Cu2HgSnTe4 (I-42m): calculated and measured properties

Lattice thermal conductivity at 300 K. Calculations give 2.5 W/(m K) with r2SCAN+rVV10 and 2.168 W/(m K) with PET-OMAD-S (machine-learned potential). In the lab it is 1.1 W/(m K) (thermal conductivity, 295 K, less the electrons' part, lattice part).

Lattice constant a. Calculations give 6.259 Å with DFT-r2SCAN. Experiment gives 6.19 Å.

Lattice constant c. Calculations give 12.37 Å with DFT-r2SCAN. Measurements give 12.28 Å (tetragonal) and 12.263 Å (stannite, 300 K).

Density. Calculations give 6.9 g/cm³ with HSE06+D3, 6.78 g/cm³ with HSEsol, 6.74 g/cm³ with DFT-PBEsol, 6.68 g/cm³ with r2SCAN+rVV10, 6.56 g/cm³ with DFT-r2SCAN and 6.53 g/cm³ with DFT-HSE06. Measurements give 6.7539 g/cm³ (tetragonal, calculated from lattice parameters, X-ray diffraction), 6.81 g/cm³ (tetragonal, calculated from X-ray cell) and 6.66 g/cm³ (tetragonal, directly measured density).